Q: What does r²SCAN+rVV10 give for scandium aluminate perovskite?
A: The density is 4.32 g/cm³, the energy above competing phases is 3 meV/atom and the cohesive energy is 6.94 eV/atom.
When it is measured, the density is 4.28 g/cm³ (perovskite).

Q: What does rev-vdW-DF2 give for CaTiCl6 (P312)?
A: The calculated band gap is 2.13 eV.

Q: What does r²SCAN give for Ta2Pt3Se8 (#55)?
A: The energy of formation is -0.74 eV/atom.

Task: estimate the r²SCAN+rVV10 result for TbScCl6 (#102).
Answer: density 3.23 g/cm³ and energy above competing phases 40 meV/atom

Task: estimate the r²SCAN result for rubidium metavanadate (#57).
Answer: energy of formation -2.54 eV/atom

Task: estimate the r²SCAN+rVV10 result for LiBiO2 (#164).
Answer: volume 13.8 Å³/atom
As measured, LiBiO2 (Ibam) has a volume of 14.51 Å³/atom (diffraction).

Task: estimate the learned potential, on a structure that it relaxed and DFT didn't result for LaPtSi2 (001) (#63).
Answer: adsorption energy of H by a learned potential, which relaxed the structure -0.54 eV and adsorption energy of CH3 by a learned potential, which relaxed the structure 0.11 eV

Q: What does r²SCAN give for the (151) surface of Nb3B3C (Cmcm)?
A: The surface energy is 2.63 J/m2.

Q: What does LDA give for interstitial O in NaLi3SiO4 (P1)?
A: The binding energy of one added O atom is 0.19 eV, the volume that one added O atom takes up is 8.6 Å³ and the change of the cell's net moment with one O atom added is 0.00 μB.

Task: estimate the r²SCAN+rVV10 result for LaCoSb2 (#129).
Answer: energy of formation -0.74 eV/atom

Q: What does r²SCAN give for Sr2ScSn2 (#127)?
A: The net moment is 0.00 μB/atom.

Q: What does r²SCAN give for PdAuSb2 (P-3m1)?
A: The volume is 22.3 Å³/atom.

Q: What does r²SCAN+rVV10 give for zinc(II) selenide (0001) (#164)?
A: The ionization energy is 6.09 eV.
Experimentally, ZnSe (F-43m) has an ionisation energy of 6.7 eV (sum of band gap and electron affinity).

Q: What does r²SCAN give for cubic strontium chloride?
A: The volume is 28.5 Å³/atom.
In the lab, it shows a volume of 28.23 Å³/atom (diffraction).

Task: estimate the r²SCAN+rVV10 result for SrNi2Sb2 (103) (#139) (NSP calculation).
Answer: work function 3.90 eV

Q: What does r²SCAN+rVV10 give for K2PdF4 (C2/m)?
A: The net moment is 0.00 μB/atom.

Q: What does r²SCAN+rVV10 give for KHf3Pd5 (#129)?
A: The volume is 20.1 Å³/atom.

Task: estimate the VASP (mBJ) result for In2PSb subjected to a strain of +0.6%.
Answer: radiative coefficient B 0.214 10⁻¹⁰ cm³/s, log10 of the direct hole Auger coefficient Cp -27.05 cm⁶/s and height of the lowest X or L valley 0.529 eV

Task: estimate the HSE result for SrOsO5 (Pbcm).
Answer: calculated band gap 2.57 eV

Q: What does r²SCAN give for HfCoGa5 (#129)?
A: The net moment is 0.10 μB/atom.

Task: estimate the B3LYP-D3(BJ) saddle energies with OrbMol vibrations in Eyring rates result for HF with trifluoroacetic acid, 250 °C, 10000 Pa (remark: the pressure is the additive's, beside 1,000 Pa of HF).
Answer: helper's share of the nitride's rate 0.98, log10 of the nitride's etch rate in nm/min -1.29 and log10 of the selectivity for nitride 4.40

Task: estimate the r²SCAN result for copper chromium disulfide (#160).
Answer: calculated band gap 0.85 eV
As measured, CuCrS2 (R3m) has a band gap of 0.83 eV (nanostructure, UV-vis-NIR absorption).

Q: What does r²SCAN give for tetragonal cobalt(II) selenide (001)?
A: The work function is 4.77 eV.

Task: estimate the DFT code (PBE-D4) result for Mg(pyz)2(GeF6).
Answer: free diameter at the neck 3.56 Å, binding of CO2 45.3 kJ/mol, binding of C2H2 48.9 kJ/mol and binding of Xe 35.2 kJ/mol